revPBE+D3(BJ) gives the (010) surface of orthorhombic MgCu$_{2}$O$_{3}$ in Pmmn, orthorhombic (9.5 Å film) a density of electronic states g(E) within roughly 0.2 eV on either side of the Fermi level of 0.390 states/eV per atom, a spin polarization near E$_{F}$ of -11.91 % and a largest local spin magnetic moment μ$_{spin}$ of 0.388 μ_B.
DFT-PBEsol predicts that C substituting for N (site 1 of 4) in Nb3Mo3N4 in P4mm (12.5% C) has a density of electronic states g(E) within roughly 0.4 eV on either side of the Fermi level of 0.379 states/eV per atom.
PBE+D3 gives a neutral Te-on-Se antisite defect (next to 1 Bi and 2 Sb) in triclinic Bi$_{3}$Sb$_{3}$Se$_{4}$Te$_{5}$ in P1, triclinic (30-atom cell, from the pure elements) (remark: doubtful: it includes the strain energy of another functional's geometry) a defect formation enthalpy ΔH$_{f}$ of 0.20 eV.
HSE06@PBE gives the (110) surface of orthorhombic BPC$_{2}$ in P222$_{1}$, orthorhombic (8.6 Å film) a conduction band minimum below the vacuum level of 4.43 eV.
PBE+D3(BJ) predicts that the (11$\bar{2}$0) surface of trigonal BAlN$_{2}$ in P3m1, trigonal (5.7 Å film) has a calculated direct gap E$_{g}$,dir of 2.300 eV.
r²SCAN+rVV10 gives the (100) surface of monoclinic FeMoSi$_{2}$ in P2$_{1}$, monoclinic (9.3 Å film) a magnetization M of 0.52 μB/atom.
optB86b-vdW gives the (11$\bar{2}$0) surface of trigonal CaBe$_{2}$As$_{2}$ in P$\bar{3}$m1, trigonal (5.7 Å film) a calculated direct gap E$_{g}$,dir of 1.141 eV.
Experiment gives CdTe (zinc blende, F-43m) an electron affinity of 4.3 eV. revPBE+D3(BJ) gives the (11$\bar{2}$0) surface of wurtzite CdTe (11.7 Å film) a conduction band minimum below the vacuum level of 3.40 eV.
DFT-PBE gives the (110) surface of tetragonal FePt$_{2}$Ni in P4/mmm, tetragonal (3.8 Å film) a density of electronic states g(E) within roughly 0.2 eV on either side of the Fermi level of 1.308 states/eV per atom, a spin polarization near E$_{F}$ of -63.62 % and a largest local spin magnetic moment μ$_{spin}$ of 3.201 μ_B.
DFT-PBE gives the (100) surface of MoPt2-type VNi$_{2}$ (5.0 Å film) a density of electronic states g(E) within roughly 0.2 eV on either side of the Fermi level of 1.539 states/eV per atom.
DFT-PBEsol predicts that the (001) surface of wolframite-type ZnWO$_{4}$ (9.9 Å film) has a conduction band minimum below the vacuum level of 4.94 eV.
HSE06@PBE predicts that the (10$\bar{1}$0) surface of trigonal KAlMo$_{2}$O$_{8}$ in P$\bar{3}$m1, trigonal (9.7 Å film) has a calculated bandgap energy of 2.13 eV.
In experiments on bulk SrTe (Fm-3m), the smallest direct gap is 3.6 eV (optical spectroscopy). PBE0@PBE gives the (110) surface of rock salt SrTe in Fm$\bar{3}$m, cubic (11.9 Å film) a calculated bandgap energy of 2.92 eV.
DFT-PBE predicts that the (11$\bar{2}$0) surface of trigonal LaYO$_{3}$ in P3m1, trigonal (5.7 Å film) has an ionisation energy of 3.84 eV.
DFT-PBEsol gives Pb replacing Zr in cubic ZrN (1 in 16) a substitution energy E$_{sub}$ of 7.12 eV.
optB88-vdW gives the (001) surface of Au in Fm-3m (8.2 Å film) a density of electronic states g(E) within roughly 0.2 eV on either side of the Fermi level of 0.291 states/eV per atom.
MACE-MPA-0 (machine-learned potential) predicts that rhombohedral SnPbSTe in R3m, rhombohedral has a V/N of 30.6 A^3/atom.
revPBE gives the (11$\bar{2}$0) surface of trigonal Cd$_{2}$SeTe in P3m1, trigonal (9.1 Å film) a conduction band minimum below the vacuum level of 3.96 eV.
DFT-PBE predicts that the (110) surface of zinc blende GaBi (13.4 Å film) (remark: doubtful) has a density of electronic states g(E) within roughly 0.2 eV on either side of the Fermi level of 0.046 states/eV per atom.
DFT-PBEsol gives Na replacing Ag (3-fold site) in trigonal Ag$_{5}$Pb$_{2}$O$_{6}$ in P$\bar{3}$1m, trigonal (1 in 10) a length of lattice vector a of 5.947 Å, a cell length c of 6.405 Å, an average nearest-neighbor distance at the 3-coordinate dopant site of 2.270 Å and a relative variation of the volume per atom of 0.749 %.
Experimentally, Pb0.5Sr0.5TiO3 (alloy) has a refractive index of 2.27 (film, at 532 nm). DFT-PBEsol gives tetragonal SrPbTi$_{2}$O$_{6}$ in I$\bar{4}$2m, tetragonal an ε$_{∞}$ (isotropic average) of 7.500 and a mean long-wavelength refractive index of 2.739.
DFT-PBEsol gives the (101) surface of ThCr2Si2-type BaRu$_{2}$As$_{2}$ in I4/mmm, tetragonal (3.9 Å film) an ionisation energy of 4.31 eV.
HSE06@PBE gives the (100) surface of orthorhombic Ga$_{2}$AlAsSb$_{2}$ in Imm2, orthorhombic (4.3 Å film) a calculated direct gap E$_{g}$,dir of 1.366 eV.
DFT-PBEsol gives the (11$\bar{2}$0) surface of trigonal MnHgSeTe in P3m1, trigonal (6.6 Å film) (remark: not the ground state) a conduction band minimum below the vacuum level of 4.61 eV.